Simulation summary

formula & space group & system & functional & remark & result & expt. \\
\hline
trigonal ordered Cd$_{0.5}$Zn$_{0.5}$S$_{0.5}$Se$_{0.5}$ & P3m1, no. 156 & - & Stillinger-Weber (force field) & - & volume per atom 24 Å³ per atom & - \\
rhombohedral Ba$_{2}$NCl & R$\bar{3}$m, no. 166 & - & DFT-LDA & - & bulk modulus B 52 GPa & - \\
tetragonal Nb$_{2}$Ta & I4/mmm, no. 139 & using the TaMo$_{2}$ cell parameters & r2SCAN meta-GGA & - & θ$_{D}$^el 282.2 K & - \\
trigonal MoHfSi & P3m1, no. 156 & - & DFT-LDA & - & heat of formation -0.1 eV atom⁻¹ & - \\
cubic RuVWTa & F$\bar{4}$3m, no. 216 & - & r2SCAN meta-GGA & - & bulk modulus B 269 GPa & - \\
3C-SiC & F$\bar{4}$3m, no. 216 & at 4 gigapascals & rev-vdW-DF2 & - & volume per atom 10 Å³ per atom & SiC (F-43m) at ambient pressure: volume = 10.35 Å³/atom (diffraction) \\
AlB2-type YB$_{2}$ & P6/mmm, no. 191 & -1.5% (10$\bar{1}$0) biaxial strain & DFT (PBEsol) & without LO-TO splitting & maximum zone-center phonon frequency (no LO-TO splitting) 674 cm^-1 & - \\
KTaS3 & Pm-3m & - & LAK & - & electronic DOS in a window of about ±0.2 eV centered on the Fermi energy 0.230 states/eV per atom & - \\